compound	space group	system	experiment	method	remark	result
aluminum tantalum oxide AlTaO$_{4}$	Cmmm	-	-	PBEsol	-	formation energy -2.98 eV atom⁻¹
copper tin oxide CuSnO$_{2}$	I4mm	-	-	PBEsol	-	cell volume per atom 15.4 Å³/atom
nickel magnesium germanide Ni$_{4}$MgGe	P-6m2	at 15 GPa	-	LDA	-	electronic DOS in a window of about ±0.2 eV centered on the Fermi energy 0.568 states/eV per atom
hafnium hydride HfH$_{2}$	I4/mmm	on the lattice of TiH2	-	MACE-MPA-0 (machine-learned potential)	doubtful: it relaxed to a cell whose proportions differ from the given one's by over 8%	lowest ω$_{opt}$(Γ) (< 0 if imaginary) 1330 cm-1
body-centered tetragonal Sn	I4/mmm	-	volume = 29.51 Å³/atom (diffraction)	GFN1-xTB (tight binding)	-	cell volume per atom 19.8 Å³/atom
Ga-Ta compound GaTa	P6$_{3}$/mmc	-	-	PBEsol	-	cell volume per atom 21.5 Å³/atom
HfSiC$_{2}$	P-4m2	-	-	LDA	-	formation energy 0.04 eV atom⁻¹
Ge8SSe7	Pm	+2.4% shear strain between [010] and [100]	-	rev-vdW-DF2	-	strain-induced change in total energy 1.728 meV per atom; tangential stress 1.000 GPa
scandium indium aluminum oxide ScInAl$_{2}$O$_{6}$	Cm	-	-	PBEsol	-	a-axis lattice constant 12.73 Å; cell parameter along the b axis 3.144 Å; unit-cell edge length c 5.886 Å; ρ$_{calc}$ 4.457 g/cm^3; average nearest-neighbour interatomic distance 1.836 Å; ∠(a, c) of the conventional cell 101.7 deg
HgTe	P3221	-	HgTe (F-43m): volume = 33.70 Å³/atom (diffraction)	r²SCAN	-	cell volume per atom 33.0 Å³/atom
NbSi2C3	Imm2	-	-	SevenNet-l3i5 (machine-learned potential)	-	lowest ω$_{opt}$(Γ) (< 0 if imaginary) 168.4 cm-1
wurtzite CdTe	P63mc	-	CdTe (F-43m): volume = 34.01 Å³/atom (diffraction)	revPBE	-	cell volume per atom 37.7 Å³/atom
SnGeSi2O8	Immm	+3% shear strain between [001] and [100]	-	PBEsol	-	average nearest-neighbour interatomic distance 1.819 Å; minimum distance from Si to its nearest neighbors 1.785 Å; longest Si bond length in the first coordination shell 1.893 Å
Mn-Fe-Pd-Ni compound MnFe$_{2}$PdNi$_{8}$	Pmmm	-	-	WC	-	magnetic moment per atom 1.22 μB per atom
hcp Sc	P6$_{3}$/mmc	-	bulk modulus = 54.6 GPa (hcp)	PET-MAD-S 1.6 (machine-learned potential)	-	bulk modulus B$_{0}$ 48 GPa
Ta2Nb2CN3	P3m1	+0.5% biaxial strain in the (0001) plane	-	PBE	-	electronic DOS in a window of about ±0.2 eV centered on the Fermi energy 0.267 states/eV per atom; strain-induced change in total energy 1.093 meV per atom; avg. in-plane stress (+ = tension) 3.422 GPa
InGaAl₂Se₆	Cm	-	-	LDA	-	cell volume per atom 26.6 Å³/atom
Na-Mn-Bi compound NaMnBi	P4/nmm	-0.75% biaxial strain in the (110) plane	unstrained NaMnBi (P4/nmm): a = 4.527, c = 7.672 Å (powder, 16 K, neutron diffraction)	r²SCAN	-	a-axis lattice constant 4.535 Å; unit-cell edge length c 7.574 Å; ρ$_{calc}$ 6.116 g/cm^3; average nearest-neighbour interatomic distance 2.988 Å; ε$_{⊥}$ (normal to the (110) plane) 0.631 %
Pt-Co-Al compound Pt$_{4}$CoAl$_{3}$	P3m1	-	-	PET-OMat-S (machine-learned potential)	without LO-TO splitting	highest phonon wavenumber at q = 0 (without LO–TO splitting) 373 cm-1
cesium silver oxide CsAgO	I4/mmm	+0.75% uniaxial strain along [100]	unstrained CsAgO (I4/mmm): volume = 26.96 Å³/atom (diffraction)	PBEsol	-	cell volume per atom 26.4 Å³/atom
V-Pd-Cu-In compound V$_{3}$PdCu$_{3}$In	P4mm	-	-	LDA	-	formation energy 0.05 eV atom⁻¹
GeHfO$_{4}$	Cmmm	-	-	PBE0	-	theoretical band gap 3.71 eV
ordered Mg$_{0.5}$Zn$_{0.5}$O	Pmn2$_{1}$	+0.8% biaxial strain in the (001) plane	-	PBE	-	a-axis lattice constant 3.328 Å; cell parameter along the b axis 5.719 Å; unit-cell edge length c 5.201 Å; ρ$_{calc}$ 4.083 g/cm^3; average nearest-neighbour interatomic distance 1.997 Å; minimum distance from Mg to its nearest neighbors 1.993 Å
Mo11Fe2Ni13	R-3m	-	-	PBE	-	formation energy -0.01 eV atom⁻¹